tetragonal InSbS$_4$ (I$\bar{4}$)
functional: HSE06
calculated direct gap E$_g$,dir: 2.954 eV

TiNbMn4 (F-43m)
functional: PBEsol
formation energy: -0.3 eV per atom

Cs2BrClF4 (P2/m)
functional: r²SCAN+D3(BJ)-ATM
m$_h$* (harmonic average over directions): 3.671 m₀
highest zone-center phonon frequency of the computed cell: 449.7 cm⁻¹
mixing energy relative to CsClF$_2$ and CsBrF$_2$ in the Pnnm structure: 0.899 meV per atom

cubic ordered VCoSi$_{0.25}$Ge$_{0.75}$ (P$\bar{4}$3m), at 4 GPa
functional: r²SCAN
volume per atom: 13 Å^3/atom

RuB2 (Pmmn), +0.5% biaxial strain in the (010) plane
functional: r²SCAN
intrinsic resistivity at 300 K: 30 μΩ cm
measured: unstrained RuB2 (orthorhombic layered, puckered boron honeycomb, Pmmn): resistivity = 22.5 μΩ cm (315 K, electrical transport)

RhZn2Ga (P4/mmm)
functional: PBEsol
θ$_D$ from the mean sound velocity: 334.7 K

rhombohedral In$_2$SbAlAs$_4$ (R3m)
functional: PBEsol
volume per atom: 28 Å^3/atom

hexagonal SrPt$_3$Si$_2$ (P6/mmm)
functional: PET-MAD-S 1.6 (machine-learned potential)
stiffness matrix element C44: 56.65 GPa
ν$_{VRH}$: 0.304
speed of sound (longitudinal, polycrystalline): 4.516 km s⁻¹
polycrystalline transverse sound velocity: 2.398 km s⁻¹
θ$_D$ from the mean sound velocity: 306.9 K

triclinic BaHfSe$_3$ (P$\bar{1}$)
functional: r²SCAN
m$_h$* (harmonic average over directions): 0.418 m₀

cubic V$_2$CrFe (Fm$\bar{3}$m)
functional: vdW-DF
lowest zone-centre optic mode frequency (negative when imaginary): 240.4 cm⁻¹

Rb3GaP2O8 (C2/m)
functional: r²SCAN
lowest zone-centre optic mode frequency (negative when imaginary): 60.72 cm⁻¹
mean electronic dielectric constant ε$_∞$: 2.739
direction-averaged n(0): 1.655

B1 tantalum carbide, -1.5% biaxial strain in the (110) plane
functional: HSE06
volume per atom: 11 Å^3/atom
measured: unstrained TaC (Fm-3m): volume = 11.04 Å³/atom (diffraction)

orthorhombic CdSnPAs (I2$_1$2$_1$2$_1$), +2% biaxial strain in the (100) plane, other dimensions held
functional: r²SCAN
lowest zone-centre optic mode frequency (negative when imaginary): 54.75 cm⁻¹

orthorhombic TaW (Pmm2)
functional: PET-OMAD-S (machine-learned potential)
volume per atom: 17 Å^3/atom

tetragonal W$_3$Ta (P4/mmm)
functional: PET-OMAD-S (machine-learned potential)
volume per atom: 16 Å^3/atom

tetragonal ordered Sr$_{1.5}$Ca$_{0.5}$Cu (P4/mmm)
functional: PBEsol
stiffness matrix element C33: 42.81 GPa
stiffness matrix element C44: 13.85 GPa
isotropically averaged Drude plasma energy: 3.553 eV
Drude plasma frequency for light polarized in the basal plane: 3.433 eV
unscreened plasma frequency along c: 3.781 eV
direction-averaged ρλ: 16.74 10⁻¹⁶ Ω m²

tetragonal ordered MgGe$_{0.5}$Si$_{0.5}$P$_2$ (I$\bar{4}$)
functional: PBEsol
bulk elastic modulus: 72 GPa

Pd5Hf (Cmmm)
functional: LDA
remark: doubtful: it includes the strain energy of another functional's geometry
formation energy: -0.6 eV per atom

rhombohedral Sr$_2$AgP (R$\bar{3}$m)
functional: TPSSh
calculated band gap E$_g$: 1.1 eV

CsCl-type calcium oxide
functional: PET-OMAD-S (machine-learned potential)
total energy with respect to the NaCl-type structure: 460.2 meV per atom

Hf2Zr2TiCrN6 (C2)
functional: HSE06
remark: not the ground state
magnetic moment: 0.3 μB per atom

cubic ordered Cs$_{0.75}$Rb$_{0.25}$Au (Pm$\bar{3}$m)
functional: PBEsol
m$_h$* (harmonic average over directions): 0.446 m₀
shear modulus (VRH average): 4.30 GPa
isotropic Young's modulus in the Voigt–Reuss–Hill (VRH) scheme: 11.33 GPa
stiffness matrix element C11: 26.01 GPa
stiffness matrix element C12: 2.50 GPa

rhombohedral Li$_4$CdN$_2$ (R$\bar{3}$m)
functional: DD-r²SCANH
calculated band gap E$_g$: 1.9 eV

rhombohedral Ag$_3$AuSe$_2$ (R32), on the lattice of Ag3AuS2
functional: r²SCAN
calculated direct gap E$_g$,dir: 1.538 eV
measured: unstrained Ag3AuSe2 (I4132): band gap = 0.9 eV (powder, diffuse reflectance)

trigonal CaBi$_2$O$_6$ (P$\bar{3}$1m)
functional: BLYP+D3(BJ)
remark: doubtful: it relaxed to a cell whose proportions differ from the given one's by over 8%
lowest zone-centre optic mode frequency (negative when imaginary): 49.19 cm⁻¹

MgHfRuPt (F-43m)
functional: rSCAN
volume per atom: 16 Å^3/atom

trigonal copper indium diselenide (CuInSe$_2$) (P3m1)
functional: LDA
volume per atom: 23 Å^3/atom
measured: CuInSe2 (I-42d): volume = 24.30 Å³/atom (293 K, diffraction)

tetragonal Y$_2$LuAlO (P4/mmm)
functional: HSE06
volume per atom: 21 Å^3/atom

trigonal RaCd$_2$Sb$_2$ (P$\bar{3}$m1)
functional: PET-MAD-S 1.6 (machine-learned potential)
bulk elastic modulus: 40 GPa

tetragonal TaTiWMo (P4mm)
functional: r²SCAN+SOC
formation energy: 0.0 eV per atom

tetragonal Al$_4$NPAs$_2$ (P$\bar{4}$2m), -1% biaxial strain in the (001) plane
functional: GFN1-xTB (tight binding)
remark: without LO-TO splitting
top zone-centre optical mode: 411 cm⁻¹

orthorhombic Sc$_2$SSe$_2$ (Immm)
functional: MACE-MPA-0 (machine-learned potential)
remark: without LO-TO splitting
top zone-centre optical mode: 263 cm⁻¹